## Nb2Be3Si (R-3m)
DFT-r2SCAN results
E_f: -0.48 eV per atom

## NaMgCl3 (Pnma)
DFT-r2SCAN results
E_f: -2.12 eV per atom

## LiLuMg2Cd4Te8 (P-3m1)
r2SCAN+rVV10 results
E_f: -0.84 eV per atom

## ScHfNb2N4 (P-3m1)
DFT-r2SCAN results
E_f: -1.68 eV per atom

## Ruddlesden-Popper Sr3Hf2O7 (Cmc21)
DFT-r2SCAN results
E_f: -3.53 eV per atom

## Nb2O5 (C2)
DFT-r2SCAN results
E_f: -2.54 eV per atom
experiment: Nb2O5 (phase not stated): formation enthalpy = -462.96 kcal/mol, or -2.868 eV/atom (298 K)

## CaSnSe2 (I41/amd)
DFT-HSE06 results
E_f: -1.29 eV per atom

## Ni2Cr2Ge2O9 (P-3c1)
r2SCAN+U results
E_f: -1.85 eV per atom

## AcP (P63/mmc)
DFT-r2SCAN results
E_f: -1.71 eV per atom

## Tl2Te2O7 (Imma)
DFT-r2SCAN results
E_f: -0.91 eV per atom

## MgZn2InO4 (I-42m)
DFT-r2SCAN results
E_f: -1.78 eV per atom

## Zn3GaO3N (P3m1)
DFT-HSE06 results
E_f: -1.29 eV per atom

## ScTa2B6 (P6/mmm)
DFT-r2SCAN results
E_f: -0.88 eV per atom

## Ga2Se5 (C2)
r2SCANh results
E_f: -0.49 eV per atom

## GeAs2Te4 (R-3m)
r2SCAN+D4 results
E_f: 0.00 eV per atom

## TiSb (P63/mmc)
DFT-r2SCAN results
E_f: -0.51 eV per atom

## Pb2ZnMoO6 (R3)
r2SCAN+U results
E_f: -1.66 eV per atom

## 1T-ZrTe2 (P-3m1)
DFT-r2SCAN results
E_f: -1.07 eV per atom
experiment: formation enthalpy = -294.1 kJ/mol (powder, 298.15 K, fluorine combustion calorimetry)

## MgGe3N4 (P212121)
r2SCAN+rVV10 results
E_f: -0.38 eV per atom

## CsYZnS3 (Cmcm)
DFT-PBEsol results
E_f: -1.57 eV per atom

## K3Au2 (P42/mnm)
DFT-r2SCAN results
E_f: -0.27 eV per atom

## Li3Mn4Co5Sb4 (P-43m)
DFT-r2SCAN results
E_f: -0.17 eV per atom

## FeTi4W2Si4N13 (P21/m)
DFT-r2SCAN results
E_f: -1.26 eV per atom

## Be2Zn7As6 (P-1)
DFT-r2SCAN results
E_f: -0.17 eV per atom

## BiTe (P-3m1)
r2SCAN+D4 results
E_f: -0.23 eV per atom
experiment: formation enthalpy = -34 kJ/mol (298 K, EMF of concentration cells)

## Nb3Ge2 (P4/mbm)
DFT-r2SCAN results
E_f: -0.49 eV per atom

## K2Zn3SnP4 (Cm)
DFT-HSE06 results
E_f: -0.42 eV per atom

## PbZrTiSnO6 (R3m)
DFT-r2SCAN results
E_f: -2.58 eV per atom

## MnFeSi2 (Fm-3m)
DFT-r2SCAN results
E_f: -0.20 eV per atom

## Li2CrO3 (C2/m)
r2SCAN+U results
E_f: -2.22 eV per atom

## Fe2Ge3 (P-4c2)
DFT-r2SCAN results
E_f: 0.10 eV per atom

## MgB7 (Imma)
DFT-HSE06 results
E_f: -0.15 eV per atom